First-principles data

crystal & symmetry & system & method & result & measured \\
\hline
MgCdZn2O4 & Cm & - & MACE-MPA-0 (machine-learned potential) & atomic volume 13.4 A^3/atom & - \\
BaFe2Al9 & P6/mmm & -1% biaxial strain in the (0001) plane & MS2 & computed E_gap 0.00 eV & unstrained BaFe2Al9 (hexagonal BaFe2Al9 type, P6/mmm): band gap 0 eV (metallic, no gap) \\
MgCd₂ZnS₄ & Pm & - & PET-OMat-S (machine-learned potential) & formation energy per atom -0.87 eV atom⁻¹ & - \\
ordered Mg₀.₇₅Zn₀.₂₅O & Pm-3m & uniaxial strain ε = -1.2% along [111] & RPBE & E_strain 1.380 meV per atom; uniaxial stress σ (positive in tension) -3.708 GPa & - \\
Hg₂PBr & R3m & ε_biax = +3% in the (0001) plane & PBE+D4 & average DOS within approximately ±0.2 eV of the Fermi level 0.112 states/eV per atom & - \\
GeZnO₂ & Pmn2₁ & - & DFT (PBE) & hole effective mass m_h* harmonically averaged over directions 1.298 m_e & - \\
K2Sn2Se5 & C2/c & +2% biaxial strain in the (010) plane & PET-OMat-S (machine-learned potential) & E_strain 2.847 meV per atom; mean in-plane normal stress in the tension-positive convention 0.704 GPa & - \\
Hg₄SSe₂Te & Cm & - & DFT-LDA & atomic volume 28.6 A^3/atom & - \\
NiNaF₃ & Pm-3m & keeping the NiHgF₃ lattice & WC & maximum local spin moment 1.713 μB & unstrained NiNaF3 (orthorhombic, Pnma): ordered moment 2 μB (for Ni, 4.2 K) \\
KLi₂PS₄ & I-42m & - & DFT-LDA & atomic volume 19.9 A^3/atom & - \\
TaWTi₂Si₄ & Pmm2 & ε_biax = -2% in the (100) plane & DFT (PBEsol) & atomic volume 14.6 A^3/atom & - \\
NaH & Fm-3m & +2% biaxial strain in the (001) plane, other dimensions held & DFT-LDA & E_strain 1.972 meV per atom; mean in-plane normal stress in the tension-positive convention 1.236 GPa & - \\